DFT results

Rh2CoGa (#225)
functional: DFT-r2SCAN
atomic volume: 13.1 Å³ per atom

Sc6GeS4 (#63)
functional: DFT-r2SCAN
atomic volume: 18.8 Å³ per atom

V3Ru3Si2 (#160)
functional: DFT-r2SCAN
atomic volume: 12.8 Å³ per atom

ZrO2 (#12)
functional: DFT-r2SCAN
atomic volume: 14.8 Å³ per atom
expt.: ZrO2 (P21/c): volume = 11.74 Å³/atom (diffraction)

ZnSn2As3 (#9)
functional: r2SCAN+rVV10
atomic volume: 26.8 Å³ per atom

Rb2Li2TiS4 (#132)
functional: r2SCAN+rVV10
atomic volume: 24.8 Å³ per atom

SrAu3Si2 (C2/m)
functional: DFT-r2SCAN
atomic volume: 20.2 Å³ per atom

RbPaBi2 (#166)
functional: r2SCAN+rVV10
atomic volume: 39.1 Å³ per atom

FeIr4 (#87)
functional: DFT-r2SCAN
atomic volume: 13.9 Å³ per atom

Rh2MoGa (#123)
functional: DFT-r2SCAN
atomic volume: 14.0 Å³ per atom

PbCuAs2O7 (P21/c)
functional: r2SCAN+U
atomic volume: 13.9 Å³ per atom

Ti6MoFe5 (#71)
functional: DFT-r2SCAN
atomic volume: 13.7 Å³ per atom

Rb2Ni2NpS4 (#12)
functional: DFT-r2SCAN
atomic volume: 23.3 Å³ per atom

K3NpPu2O9 (#164)
functional: DFT-r2SCAN
atomic volume: 15.6 Å³ per atom

Pb(SH)Br (#12)
functional: r2SCAN+rVV10
atomic volume: 23.4 Å³ per atom

VMoRh2 (Cmmm)
functional: DFT-r2SCAN
atomic volume: 14.0 Å³ per atom